HfSe2 in P-3m1, As on Hf's site | a hydrogen-like model (on r²SCAN+rVV10's band mass) (remark: a hydrogen-like estimate) | defect acceptor charge transition level (CTL) relative to EV from the HSE06 hybrid functional 0.01 eV | depth of the deepest CTL from the closest band edge (HSE06 hybrid functional) 0.01 eV
Fe₈Ga in R3̄ | r2SCAN meta-GGA | magnetic moment 2.27 μB per atom
tetragonal pentavanadium trisilicide, (001) surface plane | r2SCAN meta-GGA | surface energy 2.45 J m-2
Ag₈In₃ in C2/m, (113) surface plane | r2SCAN meta-GGA (remark: on (113), nearest to Ag) | r2SCAN H₂(g) dissociative chemisorption barrier 1.128 eV | EFS(H₂ dissociation, adjacent fragments, r²SCAN) 0.67 eV | transition-state (TS) energy for H₂ splitting at the r2SCAN level 1.13 eV
InTeSe in P21/c | r²SCAN+rVV10 | interlayer sliding barrier 9.63 meV/Å^2
bismuth scandate (BiScO₃) in R3c | Slack's formula on r²SCAN+rVV10's elastic constants | lattice thermal conductivity at room temperature from the Slack model 3.8 W/m-K
Al₃C₃Y in P6₃/mmc | r²SCAN+rVV10 | magnetic moment 0.00 μB per atom
Ag₂CuS₄Sb in I4̄2m, (112) surface plane | r2SCAN meta-GGA | surface energy 0.33 J m-2
Co20Ga3B6 in Fm-3m, (100) surface | r2SCAN meta-GGA | work function Φ 4.58 eV
CuIn₂Na₂ in R3̄m | r2SCAN meta-GGA | crystal density 5.27 g/cm3 | energy relative to competing phases 147 meV atom⁻¹ | cohesive energy of the solid 2.22 eV atom⁻¹ | total DOS at the Fermi energy 0.23 per eV per atom
K2Ca2Si2O7 in P63/mmc | r²SCAN+rVV10 | magnetic moment 0.00 μB per atom
AlGa₃Zr₃ in Cmcm, (151) surface plane | r2SCAN meta-GGA | work function Φ 4.10 eV
Hf₂N₃Y in P3̄m1, (0001) surface plane, sites: 1 | RPA, on RPBE's structures | ΔE_H* (RPA) -1.14 eV | ΔE_N* (RPA) -0.45 eV | hydrogen adsorption energy minus nitrogen adsorption energy within the random-phase approximation (RPA) -0.69 eV
BaBAsO5 in P3121 | r2SCAN meta-GGA | modulus of rigidity 44 GPa | elastic modulus 112 GPa
BaPd₂Zn₃ in Cmcm | r²SCAN+rVV10 | V/N 19.6 Å³ per atom
MgMoN₂ in P6₃/mmc | HSE06 hybrid DFT | calculated bandgap energy 1.25 eV
F₄₀FeGa₈Sn₇ in C2 | r2SCAN meta-GGA | E_f -2.67 eV atom⁻¹
B₂Dy₃N₃Ni₂ in I4/mmm | r2SCAN meta-GGA | bulk modulus B0 194 GPa
In₂O₅Sn in Cmcm | a calculation of effective masses (r²SCAN on HSE06's structure, without spin-orbit coupling) | energy of the lowest opposite-spin conduction state above the conduction band minimum 0.00 eV | energy of the next band above the CBM at the same k-point, relative to the CBM 2.77 eV | smallest separation ΔE_min to the next band for near-edge hole states 0.06 eV | smallest principal effective mass of holes 0.88 m_e | effective hole mass mh* along the direction of largest mass 6.38 m_e | energy separation between the VBM and the opposite-spin valence band edge 0.00 eV
Ca2LaTaO6 in Pc | r²SCAN+rVV10 | E_f -3.50 eV atom⁻¹
Sr2Rh3Cu in R-3m | r2SCAN meta-GGA (remark: the magnetic order is undecided) | magnetic moment 0.00 μB per atom
Li₂SiTe₄Zn in I4̄2m | the study of doping limits (r²SCAN, against HSE06's band edges) | n-type Fermi-level pinning position below the conduction band edge 0.79 eV | p-type pinning level E_pin − E_VBM 0.49 eV | larger of the n-type and p-type doping limits 0.79 eV
silicon pyrophosphate (SiP₂O₇) in P6₃/m | r2SCAN meta-GGA | V/N 11.6 Å³ per atom [experiment: SiP2O7 (P21/c): volume = 10.88 Å³/atom (diffraction)]
CdS₄Zn₃ in I4̄2m, (102) surface plane | r2SCAN meta-GGA | r2SCAN molecular adsorption energy of H₂ -0.08 eV